Computed values

When o-hafnium dioxide(100) surface (Pca2₁) (10.4 Å slab) is calculated with PW91, the computed smallest direct gap is 4.182 eV. In the lab, bulk HfO2 (monoclinic, P21/c) shows a smallest direct gap of 5.61 eV (powder, 300 K, diffuse reflectance). We ran PBEsol+D3(BJ) on Ge₃SiSn₂(010) surface (Cm) (4.2-Å-thick slab passivated with hydrogen) and found that its computed smallest direct gap is 1.908 eV. When silver palladium oxide (Ag₂PdO₂) (Immm) is calculated with HSE03, the computed smallest direct gap is 1.992 eV. When Cs6InAs3 (P21/m) is calculated with HSE06@PBE, the computed smallest direct gap is 1.198 eV. We ran PBE0@PBE on the (112̄0) face of gallium aluminum nitride (GaAlN₂) (R3m) (6.3 Å slab) and found that its computed smallest direct gap is 4.108 eV. When tantalum(V) oxide(010) surface (Cmmm) (13.1 Å slab) is calculated with GGA-PBEsol, the computed smallest direct gap is 1.861 eV. Experiment gives bulk Ta2O5 (Amm2) a band gap of 4.0 eV (powder, diffuse reflectance). When 6H-cadmium(II) iodide (P3̄m1) is calculated with r2SCAN+D3(BJ), the computed smallest direct gap is 2.737 eV. Experimentally, CdI2 (P63mc) has a smallest direct gap of 3.8 eV (at an unstated temperature, by optical reflectivity, on a single crystal). When the (100) surface of In3P2Sb (I-4m2) (8.6 Å film) is calculated with HSE06+D3(BJ), the computed smallest direct gap is 1.412 eV.